RPBE predicts that Cu2HgSiO4 (space group P-3m1) (remark: doubtful: the run may have ended in a false, metastable or unconverged electronic or spin state) has a magnetic moment per atom of 0.00 μB per atom. DFT-PBE predicts that Pb2LaNbO6 (space group Fm-3m) has an enthalpy of formation of -2.06 eV atom⁻¹. DFT (LDA) predicts that CuPt (space group P4/mmm) (under an applied pressure of 3 GPa) has an average Fermi velocity of 4.057 10⁵ m/s. DFT-PBEsol gives ordered MgS0.5Se0.5 (space group P4/mmm) (+1.5% [110] uniaxial strain, lateral dimensions fixed) (remark: without LO-TO splitting) a highest phonon wavenumber at q = 0 (without LO–TO splitting) of 264 cm^-1. SevenNet-l3i5 (machine-learned potential) predicts that hcp Al (space group P63/mmc) (-2.4% biaxial strain in the (0001) plane, other dimensions held) (remark: without LO-TO splitting) has a highest phonon wavenumber at q = 0 (without LO–TO splitting) of 287 cm^-1. rigid-ion Morse (force field) gives Mg4Zn3O7 (space group C2/m) (C2/m atomic arrangement with 52% mixed pairs) a lowest q = 0 optical phonon frequency ν_opt (minus sign if imaginary) of 135.7 cm^-1. DFT (r2SCAN) gives RhPtPb4 (space group Cmme) a calculated electronic band gap of 0.00 eV. DFT-PBEsol predicts that In5N2P2As (space group I-4m2) ((001) in-plane biaxial strain of +2%, no out-of-plane cell relaxation) has an E_strained − E_unstrained of 9.024 meV atom⁻¹ and a mean biaxial stress (tension positive) of 3.357 GPa. DFT-PBEsol gives Fe7Pt8Ni (space group Cmmm) an enthalpy of formation of -0.19 eV atom⁻¹. DFT-PBEsol predicts that Ni6AuHg (space group P-6m2) (+2.25% biaxial strain in the (11-20) plane) has a volume per atom of 12.6 Å³/atom. DFT-PBE gives Yb (space group Fm-3m) (remark: doubtful) a volume per atom of 34.7 Å³/atom. Measurements on Yb (P63/mmc) find a volume of 41.63 Å³/atom (diffraction). PET-OMat-S (machine-learned potential) predicts that SnSi5 (space group I-4m2) (on the lattice of GeSi5) has a lowest q = 0 optical phonon frequency ν_opt (minus sign if imaginary) of 72.55 cm^-1. r2SCAN+rVV10 gives In3GaTe2Se2 (space group Cm) (-0.5% uniaxial strain along [100]) a calculated min. direct gap of 0.467 eV. DFT (LDA) predicts that ordered GaP0.5As0.5 (space group P3m1) (fixed Al2PAs cell) has an effective mass of electrons of 0.15 m₀. DFT-PBE gives CsCl-type YRh (under an applied pressure of 4 GPa) a unit-cell edge length a of 3.395 Å, a crystal density of 8.139 g/cc, a mean nearest-neighbour distance of 2.940 Å, a distance from yttrium to the closest atom in its first coordination shell of 2.940 Å, a distance from Y to its farthest first-shell neighbor of 2.940 Å and a dilatation ΔV/V of -3.366 %. In the lab, YRh (CsCl type, Pm-3m) at ambient pressure shows a = 3.41 Å (298 K). DFT (r2SCAN) predicts that Ta3N5 (space group Imm2) has an effective mass of electrons of 1.51 m₀. PW91 predicts that ordered Ga0.4Al0.6N (space group I-4m2) (under an applied pressure of 6 GPa) has a calculated min. direct gap of 3.109 eV. In experiments on Ga0.4Al0.6N (alloy, wurtzite, P63mc), the band gap is 4.72 eV (film, 295 K, optical transmission). GFN1-xTB (tight binding) gives α-Si3N4 (space group P31c) (+1.6% [0001] uniaxial strain, lateral dimensions fixed) (remark: doubtful) a directionally averaged hole effective mass (harmonic mean) of 3.436 m₀. PET-OMat-S (machine-learned potential) predicts that TiSiC2 (space group P3m1) ((0001) in-plane biaxial strain of +2%, no out-of-plane cell relaxation) (remark: without LO-TO splitting) has a highest phonon wavenumber at q = 0 (without LO–TO splitting) of 692 cm^-1. GW (G0W0 from PBE) predicts that anatase-type ZrO2 (biaxially strained by +1.5% in the (001) plane) has a calculated electronic band gap of 5.45 eV. When unstrained ZrO2 (phase not stated) is measured, the band gap is 5.8 eV. WC gives La2ScIn9 (space group P-3m1) (+3% biaxial strain in the (0001) plane, other dimensions held) an electronic DOS in a window of about ±0.4 eV centered on the Fermi energy of 0.514 states/eV per atom. DFT (LDA) gives MnFe3 (space group P4/mmm) an electronic DOS in a window of about ±0.2 eV centered on the Fermi energy of 1.295 states/eV per atom, an average Fermi velocity of 2.311 10⁵ m/s, a spin polarization near EF of 47.75 % and a largest atomic spin magnetic moment of 2.083 μB. DFT (r2SCAN) gives jadeite (NaAlSi2O6) (space group C2/c) a calculated min. direct gap of 6.357 eV. DFT-PBE predicts that NiHfO3 (space group R-3) has an effective mass of electrons of 2.42 m₀.